Calculated properties

formula; space group; method; remark; formation energy [eV/atom]; experiment
Au7Zn; P2/m; PW91; doubtful: it includes the strain energy of another functional's geometry; 0.0; -
In6Te7; P21/m; rSCAN; doubtful: it includes the strain energy of another functional's geometry; -0.4; -
Y2InAlN4; P3m1; SCAN; doubtful: it includes the strain energy of another functional's geometry; -1.1; -
CdHgS2; Ima2; PBEsol; -; -0.4; -
ScTaSn2; Pmn21; PBE; doubtful: it includes the strain energy of another functional's geometry; 0.0; -
PbCdSSe; P-6m2; MS2; doubtful: it includes the strain energy of another functional's geometry; -0.3; -
Ca2ZnBi2; Ibam; PET-OMat-S (machine-learned potential); -; -0.6; -
HfZr3O8; Immm; r2SCAN; -; -3.7; -
Hf2S3Te; P3m1; PET-OMAD-S (machine-learned potential); doubtful: it includes the strain energy of another functional's geometry; -1.4; -
Bi3AlO6; Imm2; PBEsol; -; -1.6; -
In4PAsSb2; I-4; LDA; -; -0.1; -
K2HgBiF6; Fm-3m; WC; doubtful: it includes the strain energy of another functional's geometry; -2.1; -
GeTaCSn; P3m1; PBEsol; -; 0.7; -
BiIn3O6; R3; PBEsol; doubtful: it includes the strain energy of another functional's geometry; -1.5; -
SrPbSc4O8; Amm2; r2SCAN; doubtful: it includes the strain energy of another functional's geometry; -3.3; -
MoTaSe4; P-6m2; LDA; doubtful: it includes the strain energy of another functional's geometry; -0.8; -
Cu6SnSi; Pmm2; AM05; -; 0.0; -
hafnium titanate (HfTiO4); P21/c; r2SCAN; -; -3.5; HfTiO4 (orthorhombic alpha-PbO2 type, disordered, Pbcn): formation enthalpy = -2034 kJ/mol, or -3.513 eV/atom (powder, 298 K, oxide-melt solution calorimetry with tabulated oxide enthalpies)
BaSr2MgGe2O8; P-3m1; r2SCAN; -; -2.7; -
Ge3Sn; P-4m2; PBE; -; 0.0; -
InGaAlAs3; Cm; r2SCAN; -; -0.5; -
RhNiCu; P3m1; SevenNet-0 (machine-learned potential); -; 0.0; -
Sr3Mg3N4; P2/m; PET-OMat-S (machine-learned potential); -; -0.6; -
HfZr2VN2; Amm2; SevenNet-l3i5 (machine-learned potential); -; -1.1; -